LiNaTe2 (space group P63/mmc), pressure: 1.5 GPa by SevenNet-0+D3(BJ) (machine-learned potential) (remark: doubtful: it relaxed to a cell whose proportions differ from the given one's by over 8%; without LO-TO splitting) => ω_max(Γ) 232 cm-1
Si3Ge2Sn (space group P3m1) by GFN1-xTB (tight binding) (remark: without LO-TO splitting) => ω_max(Γ) 451 cm-1
2H-gallium antimonide, ε_[11-20] = -1%, uniaxial by PW91 (remark: without LO-TO splitting) => ω_max(Γ) 219 cm-1 [measured: unstrained GaSb (zinc blende, F-43m): highest zone-centre phonon 225.6 cm⁻¹ (Raman scattering)]
AlGa3As4 (space group Pmm2) by GFN1-xTB (tight binding) (remark: without LO-TO splitting) => ω_max(Γ) 328 cm-1
CdAl4As4S (space group R3m) by DFT (PBEsol) (remark: without LO-TO splitting) => ω_max(Γ) 446 cm-1
Al4P2AsSb (space group Pmm2), ε_[010] = +2%, uniaxial by DFT (PBEsol) (remark: without LO-TO splitting) => ω_max(Γ) 398 cm-1
Zn2HgMgO4 (space group Ima2) by MACE-MPA-0 (machine-learned potential) (remark: without LO-TO splitting) => ω_max(Γ) 548 cm-1
Ga2Ti4CN (space group P-3m1) by SevenNet-0 (machine-learned potential) (remark: without LO-TO splitting) => ω_max(Γ) 560 cm-1